Simulation summary

wakefieldite-(Nd) (neodymium vanadate); r2SCAN+rVV10; K_0 133 GPa
tetragonal potassium azide; r2SCAN+rVV10; mean atomic volume 15.8 Å³ per atom [measured: volume = 16.62 Å³/atom (diffraction)]
Ga2PPd8 in C2/m; r2SCAN meta-GGA; formation energy from the elements -0.53 eV per atom
BFeTa in P-62m; r2SCAN, by a search for non-collinear orders; net magnetisation with non-collinear spins allowed 0.00 μB per formula unit
Rb2(SH)I in P21/m; G0W0@r2SCAN (with r2SCAN's spin-orbit coupling added); calculated smallest direct gap from G0W0 with spin-orbit coupling 5.97 eV; calculated ΔE_g (direct minus fundamental, SOC-corrected G0W0) 0.00 eV
YUTe6 in Amm2; r2SCAN+rVV10; formation energy from the elements -0.95 eV per atom
double perovskite Ca2FeMoO6; HSE06 hybrid DFT; largest site-resolved magnetic moment 3.98 μB; μ_0M_s 0.41 T; energy change from FM to the most stable non-FM ordering 42 meV per magnetic atom [measured: ordered moment = 4 μB (for Fe, neutron diffraction), saturation moment per atom = 0.36 μB (B-site ordered monoclinic double perovskite, ceramic, 5 K, SQUID magnetometry)]
Mn2Ga3 in P4/m, (121) surface; RPBE; hydrogen adsorption energy calculated with the RPBE functional -0.08 eV; chlorine adsorption energy calculated with the RPBE functional -0.73 eV; DFT-RPBE ΔΔE_ads(H − Cl) 0.65 eV
InPd5Se (001) surface in P4/mmm; RPBE; oxygen adsorption energy calculated with the RPBE functional 1.867 eV; energy of adsorption of OOH (GGA-RPBE) 4.21 eV; E_ads(O) − E_ads(OOH) (RPBE) -2.34 eV
niningerite (magnesium sulfide), (100) face; r2SCAN meta-GGA; surface energy per unit area 0.49 J m⁻²
La36O72SeW5 in P-1; HSE06 hybrid DFT; calculated band gap 4.34 eV
MoNTa (110) surface in P4/nmm, slab: large; RPBE; energy of adsorption of CO (GGA-RPBE) -1.91 eV
AsSb3Te6 in P21/m; r2SCAN+D4; formation energy from the elements -0.06 eV per atom
Cu4MgY3 in R-3m; r2SCAN meta-GGA; formation energy from the elements -0.18 eV per atom
LiCr3O8 in Pnnm; r2SCAN+U; K_0 55 GPa
C3HfTi2 in P-3m1, neutral carbon vacancy defect; r2SCAN meta-GGA; vacancy-induced Δμ_tot 0.00 μB